HISS gives intermetallic Nb2Fe3Mo (R-3m) an average volume per atom of 13.4 A^3/atom.

MACE-MPA-0 (machine-learned potential) gives ordered ScAs0.5Sb0.5 (R-3m) an average volume per atom of 23.0 A^3/atom.

r2SCAN meta-GGA predicts that the yttrium iron carbide YFe2C2 (I4/mmm) has an average volume per atom of 11.2 A^3/atom.

HSE06 hybrid DFT gives ordered Mn8Si0.5Ge0.5 (C2/m) an average volume per atom of 10.5 A^3/atom.

r2SCAN meta-GGA predicts that the platinum silicide Pt2Si3 (P6_3/mmc) (under biaxial strain of +1% in the (10-10) plane) has an average volume per atom of 16.0 A^3/atom.

HSE03 predicts that MnCo2Fe9 (P4/mmm) (remark: doubtful: the cell isn't fully relaxed) has an average volume per atom of 12.8 A^3/atom.

SevenNet-l3i5 (machine-learned potential) predicts that the palladium copper fluoride PdCu2F5 (C2/m) has an average volume per atom of 15.0 A^3/atom.

GGA-PBEsol predicts that intermetallic Ta4Cu5 (I4/mmm) has an average volume per atom of 14.4 A^3/atom.

GGA-PBEsol gives LaMnO3 (P4/mbm) an average volume per atom of 11.4 A^3/atom. In experiments on LaMnO3 (Pnma), the volume is 12.12 Å³/atom (diffraction).

GGA-PBEsol gives ordered InSb0.5As0.5 (P-4m2) (uniaxial [110] strain of +1%) an average volume per atom of 31.5 A^3/atom.

r2SCAN meta-GGA gives intermetallic Pd6NiAl2 (Fmmm) an average volume per atom of 14.0 A^3/atom.

GGA-PBEsol gives the magnesium lutetium oxide MgLu2O4 (Cmce) an average volume per atom of 11.8 A^3/atom.